Mg2Pb5Se2Te5 in R3m, no. 160, +0.5% (0001) biaxial strain by SevenNet-0 (machine-learned potential) => V/N 31.2 Å3/atom
CrGeO4 in P-421m, no. 113 by DFT (PBEsol) => V/N 9.4 Å3/atom
AuBaSn3 in I4mm, no. 107, -3% (001) biaxial strain by DFT (PBEsol) => V/N 26.9 Å3/atom [measured: unstrained AuBaSn3 (I4mm): volume 27.75 Å³/atom (293 K, diffraction)]
Hg2MgTe4Zn in R3m, no. 160 by hybrid DFT (HSE06) => V/N 33.3 Å3/atom